Simulation summary

ordered Sc₀.₅In₀.₅N in P3m1, trigonal, biaxially strained by -0.75% in the (0001) plane by B3LYP => computed band gap 2.97 eV
ordered InTe₀.₁₂₅S₀.₁₂₅Se₀.₇₅ in Cm, monoclinic by PBE+D3(BJ) => computed band gap 0.30 eV
GaAl2AsSb2 in Pm, +2.25% shear strain between [010] and [100] by HSE06@PBE => computed band gap 1.01 eV
Pt₃ZrSi₄ in Pm, monoclinic, biaxially strained by -3% in the (001) plane by WC => computed band gap 0.00 eV
Nb₃NaK₂O₉ in P3m1, trigonal by rSCAN => computed band gap 2.77 eV
BiAuLi₂ in Fm3̄m, cubic by LDA => computed band gap 0.00 eV
ordered Mg₀.₆Zn₀.₄O in R3̄m, rhombohedral, pressurized to 2 GPa by LDA => computed band gap 2.46 eV
MgBi2TiO6 in R-3, +3% biaxial strain in the (0001) plane, other dimensions held by vdW-DF => computed band gap 2.38 eV
MoRu₁₁ in Pmm2, orthorhombic by PBE => computed band gap 0.00 eV
ordered GeS₀.₅Se₀.₅ in Pmn2₁, orthorhombic by HSE06@PBE => computed band gap 1.24 eV [observed: GeS0.5Se0.5 (alloy, Pnma): band gap 1.28 eV (optical absorption)]
HfN in P6₃/mmc, hexagonal, biaxially strained by +0.5% in the (0001) plane by PBE => computed band gap 0.00 eV [observed: unstrained HfN (Fm-3m): band gap 0 eV (a metal, no gap)]
ordered Ba₀.₅Sr₀.₅RuO₃ in Fm3̄m, cubic by LDA => computed band gap 0.00 eV
rock-salt BaS in Fm-3m, at 1 GPa by PBEsol0 => computed band gap 3.85 eV [observed: BaS (Fm-3m) at ambient pressure: band gap 3.78 eV]
Hf3ZrO8 in P-1, P-1 order with 46% unlike pairs by PBE => computed band gap 3.97 eV
WNbS₂Te₂ in P6̄m2, hexagonal by r2SCAN => computed band gap 0.00 eV
zincblende HfC by GW (G0W0@PBE) (remark: doubtful: the step to a band edge, which was taken from another method's bands, may not hold here) => computed band gap 0.60 eV